DFT results

| compound | symmetry | system | measured | method | remark | calculated band-gap energy [eV] |
|---|---|---|---|---|---|---|
| Be2Mg2Se3S | Cm | - | - | DD-r2SCANH | - | 4.3 |
| Pb3SnTe4 | R-3m | - | - | TPSSh | - | 1.0 |
| SnSbTe3 | P2_1/m | with the lattice vectors of GeSbTe3 | - | HSE06 hybrid DFT | - | 0.0 |
| SnI3 | C2/m | - | - | DFT-LDA | - | 1.5 |
| VMoC2 | R3m | - | - | HSE06 hybrid DFT | - | 0.0 |
| Ra2AsI | R-3m | uniaxially strained by -3% along [11-20] | - | HSE06 hybrid DFT | - | 1.8 |
| Na2MgSiS4 | I-42m | - | - | r2SCAN+D3(BJ)-ATM | - | 4.0 |
| stannite-type copper zinc silicon sulfide | - | - | Cu2ZnSiS4 (orthorhombic, wurtzite-derived, Pmn21): band gap = 3.04 eV | AK13 | - | 2.2 |
| lead telluride (PbTe) | P6_3/mmc | under biaxial strain of +2.4% in the (11-20) plane | unstrained PbTe (rock salt, Fm-3m): band gap = 0.19 eV (4 K, earlier experiment) | LC-ωPBE+SOC | - | 3.0 |
| GeSiC2 | R3m | +1% uniaxial strain along [0001], other dimensions held | - | SCAN | - | 0.6 |
| AsP | P-3m1 | at 6 gigapascals | P0.5As0.5 (alloy, Cmce) at ambient pressure: band gap = 0.26 eV (absorption edge from polarised infrared reflection) | TM | - | 0.0 |
| In7P4As2Sb | R3m | - | - | AK13 | doubtful: so small a gap may close between the k-points | 0.1 |
| MgCdHgTe3 | P-4m2 | - | - | optB88-vdW | - | 0.5 |
| Sc2AsPS8 | P1 | - | - | rVV10 | - | 1.2 |
| monoclinic Ba2BiTaO6 | - | - | Ba2BiTaO6 (R-3): band gap = 3.2 eV (film, 40 nm, optical absorption) | HSE06 hybrid DFT | - | 3.5 |
| ordered Hg0.6Zn0.4Te | Imm2 | - | - | r2SCAN+D4 | - | 0.3 |
| tetragonal hafnium oxide | - | under biaxial strain of -2.4% in the (100) plane | unstrained HfO2 (monoclinic, P21/c): band gap = 5.8 eV | rev-vdW-DF2 | - | 4.5 |
| LaMgPd2Zn | I-4m2 | - | - | AM05 | - | 0.0 |
| delafossite CuInO2 | R-3m | +1% uniaxial strain along [0001], other dimensions held | - | HSE06 hybrid DFT | - | 1.6 |
| chalcopyrite copper gallium sulfide | - | under biaxial strain of -1.5% in the (001) plane | unstrained CuGaS2 (chalcopyrite, I-42d): band gap = 2.4 eV (direct) | HSE06 hybrid DFT | - | 2.2 |
| CdNi2Si2 | I4/mmm | - | - | WC | - | 0.0 |
| CsInW2O8 | P-3m1 | ε_biax = -3% in the (10-10) plane, all other strains zero | - | GAM | - | 4.7 |
| ScZrAu6 | P4/mmm | - | - | HSE06 hybrid DFT | - | 0.0 |
| Zn2SnGeN4 | I-4 | - | - | HSE06 hybrid DFT | - | 2.0 |